First-principles data

C15 ZrV2 in Fd-3m; PBEsol; mass per unit volume 6.720 g/cm^3; mean NN distance 2.712 Å; cell parameter a 7.254 Å; Zr-site bond length averaged over the 16 nearest neighbours 3.041 Å [lab value: density 6.4 g/cm³, a = 7.43 Å (diffraction)]
GaAlSb2 in R-3m; PBEsol; mass per unit volume 6.080 g/cm^3; mean NN distance 2.845 Å; cell parameter a 3.973 Å; c-axis lattice parameter 20.39 Å; Sb-site bond length averaged over the 6 nearest neighbours 2.855 Å
B2 ruthenium monosilicide, uniaxial strain ∥ [110]: -0.75%; PBEsol; mass per unit volume 8.722 g/cm^3; mean NN distance 2.508 Å; shortest bond length from Si to its first coordination sphere 2.508 Å; longest Si–neighbour distance in the first coordination sphere 2.529 Å; average Poisson strain 0.287 % [lab value: unstrained RuSi (β, B2, Pm-3m): density 8.5 g/cm³]
hexagonal close-packed yttrium; PBEsol; mass per unit volume 4.724 g/cm^3; mean NN distance 3.480 Å; cell parameter a 3.594 Å; c-axis lattice parameter 5.589 Å; Y-site bond length averaged over the 12 nearest neighbours 3.537 Å [lab value: density 4.47 g/cm³, a = 3.648, c = 5.732 Å (α-Y, Mg type)]
L12 Cu3Pd in Pm-3m; PBEsol; mass per unit volume 10.09 g/cm^3; mean NN distance 2.585 Å; cell parameter a 3.656 Å; average bond length from Pd to its 12 closest atoms 2.585 Å; average bond length from Cu to its 12 closest atoms 2.585 Å [lab value: a = 3.662 Å (α', ordered Cu3Au type)]
In2ScN3 in P-3m1; PBEsol; mass per unit volume 7.238 g/cm^3; mean NN distance 2.284 Å; cell parameter a 3.263 Å; c-axis lattice parameter 7.878 Å; Sc-site bond length averaged over the 6 nearest neighbours 2.249 Å
K2IF in P4/mmm; PBEsol; mass per unit volume 2.693 g/cm^3; mean NN distance 3.256 Å; average bond length from I to its 6 closest atoms 3.257 Å; average bond length from F to its 6 closest atoms 3.257 Å
γ-magnesium orthogermanate, (001) plane strained biaxially by +1.5%; PBEsol; mass per unit volume 4.291 g/cm^3; mean NN distance 1.870 Å; shortest bond length from Mg to its first coordination sphere 2.054 Å; longest Mg–neighbour distance in the first coordination sphere 2.091 Å; ε⊥ (normal to the (001) plane) -1.235 % [lab value: unstrained Mg2GeO4 (spinel, Fd-3m): density 4.389 g/cm³ (single crystal, 298 K)]
Sn2CuIn in P-6m2; r2SCAN; mass per unit volume 7.317 g/cm^3; mean NN distance 2.881 Å; cell parameter a 3.348 Å; c-axis lattice parameter 9.722 Å; Sn-site bond length averaged over the 12 nearest neighbours 3.235 Å
Ba4Se3O in Pm-3m; PBEsol; mass per unit volume 5.127 g/cm^3; mean NN distance 3.191 Å; cell parameter a 6.381 Å; average bond length from O to its 6 closest atoms 3.191 Å; average bond length from Se to its 6 closest atoms 3.191 Å
CuZn2O3 in I4/mmm; PBEsol; mass per unit volume 7.005 g/cm^3; mean NN distance 2.111 Å; cell parameter a 3.003 Å; c-axis lattice parameter 12.74 Å; Cu-site bond length averaged over the 6 nearest neighbours 2.121 Å
Ru4Ti3Al in Im-3m; r2SCAN; mass per unit volume 8.453 g/cm^3; mean NN distance 2.637 Å; cell parameter a 6.090 Å; average bond length from Al to its 8 closest atoms 2.637 Å; average bond length from Ti to its 8 closest atoms 2.637 Å